{"compound": "Y2C3", "space_group": "I-43d", "system": "-3% uniaxial strain along [110]", "method": "mBEEF", "volume [Å³/atom]": 14.0}
{"compound": "La2Pt3Hg3", "space_group": "Amm2", "method": "PET-OMAD-S (machine-learned potential)", "volume [Å³/atom]": 22.1}
{"compound": "SrAg2SeTe", "space_group": "P3m1", "system": "+1.5% isotropic strain within the (10-10) plane", "method": "HSE", "volume [Å³/atom]": 27.8}
{"compound": "wurtzite Si0.5Ge0.5", "space_group": "P6_3mc", "method": "r²SCAN", "volume [Å³/atom]": 21.3}
{"compound": "BC8 germanium", "method": "GFN1-xTB (tight binding)", "volume [Å³/atom]": 22.6, "experiment": "Ge (Fd-3m): volume = 22.64 Å³/atom (298 K, diffraction)"}
{"compound": "SrCaIrRh3", "space_group": "R3m", "system": "+3% isotropic strain within the (11-20) plane", "method": "PET-MAD-S 1.6 (machine-learned potential)", "volume [Å³/atom]": 18.9}
{"compound": "TiRh4Zn2Ge", "space_group": "P4/mmm", "system": "-1% isotropic strain within the (001) plane", "method": "PET-MAD-S 1.6 (machine-learned potential)", "volume [Å³/atom]": 13.6}
{"compound": "TiFe3Al2", "space_group": "P4/mmm", "system": "-1.2% isotropic strain within the (001) plane", "method": "MS2", "volume [Å³/atom]": 12.0}